First-principles data

W4MoC5 in Cm by r²SCAN → shortest distance from W to its first shell of neighbours 2.195 Å, longest distance from W to its first shell of neighbours 2.204 Å
Pt3CoGeSi3 in Pm, under an applied pressure of 16 GPa by PET-OMat-S (machine-learned potential) → volume 13.7 Å³/atom
SnGeGaSb3Te8 in Pm, under uniaxial strain of -2.4% in the [010] direction by LDA (remark: doubtful) → energy relative to the unstrained cell 2.861 meV/atom
Al4N3Cl3, two-dimensional structure, same cell size and shape as Ga4N3Cl3 by LDA (remark: doubtful) → electron affinity 3.75 eV
chalcopyrite CuTlSe2 by HSE06 → calculated band gap 0.00 eV
Sr3Nb2TiO9 in P-3m1, uniaxial strain ∥ [0001]: +1.5%, transverse dimensions constant by PBEsol → mean distance to the nearest neighbour 2.156 Å, shortest distance from O to its first shell of neighbours 1.984 Å, longest distance from O to its first shell of neighbours 2.018 Å
InGa3AlP5 in R3m by LDA → mean electron mass 0.13 m_e
ordered Sn0.25Ge0.75Se in Pm, under uniaxial strain of -1.5% in the [010] direction by GW (G₀W₀@PBE) → calculated smallest direct gap 1.118 eV
Ga2B4N3P3 in Cm by PBEsol → volume 10.6 Å³/atom
InGaAl2N4 in P-42m by PBE0 → calculated band gap 3.84 eV
ordered Si0.5Ge0.5 in Pmma, -2.4% biaxial strain parallel to (100) by GFN1-xTB (tight binding) (remark: without LO-TO splitting) → top optical phonon 446 cm-1; vs observed: Si0.5Ge0.5 (diamond-type random alloy, Fd-3m): highest zone-centre phonon = 490 cm⁻¹ (film, 300 K, Raman scattering)
SrCdSnH2 in P3m1 by MACE-MPA-0 (machine-learned potential) → volume 19.1 Å³/atom
VMo4Si10 in I4/mmm, under an applied pressure of 5 GPa by PBEsol → volume 12.8 Å³/atom
Fe3AlB in Pm-3m, same cell size and shape as Fe3AlC by PBE → net moment 0.79 μB/atom
GaSc2AlN4 in P2/m by PET-OMAD-S (machine-learned potential) → bulk modulus 225 GPa
ScCuS2 in P3m1 by PBE+U → volume 18.9 Å³/atom; vs observed: volume = 18.40 Å³/atom (diffraction)
LiBiO3 in R3c by PBEsol → energy of formation -1.31 eV/atom
Ti2NbN3 in I4/mmm, +1.5% biaxial strain parallel to (001) by r²SCAN → lattice constant a 3.093 Å, lattice constant c 12.80 Å, density 6.253 g/cm³, mean distance to the nearest neighbour 2.104 Å, shortest distance from Nb to its first shell of neighbours 2.171 Å, longest distance from Nb to its first shell of neighbours 2.187 Å
LuScTa2O8 in P2, uniaxial strain ∥ [001]: -3%, transverse dimensions constant by PBEsol → energy relative to the unstrained cell 10.47 meV/atom, uniaxial stress, positive in tension -9.103 GPa
AuMg in P6_3/mmc by PBE → density 8.622 g/cm³, mean distance to the nearest neighbour 2.769 Å, lattice constant a 4.243 Å, lattice constant c 5.468 Å, mean distance from the Mg site to its 6 nearest neighbours 2.805 Å
Fe2Co3PtNi2 in Pmmm by r²SCAN → calculated band gap 0.00 eV
Pt4PbBi2Sb in Pmm2, +1.5% biaxial strain parallel to (001) by PBE → density of states within about 0.2 eV of the Fermi level 0.482 states/eV per atom, mean in-plane stress, positive in tension 2.023 GPa
ordered Sn0.125Si0.875C in P3m1 by MACE-MPA-0+D3(BJ) (machine-learned potential) → shear modulus (Hill average) 142.5 GPa, Young's modulus (Hill average) 349.7 GPa, elastic constant C11 420.1 GPa, elastic constant C12 129.8 GPa, elastic constant C13 78.80 GPa, elastic constant C33 509.6 GPa
ScPb2AsO6 in Fm-3m by HSE06 → calculated smallest direct gap 4.287 eV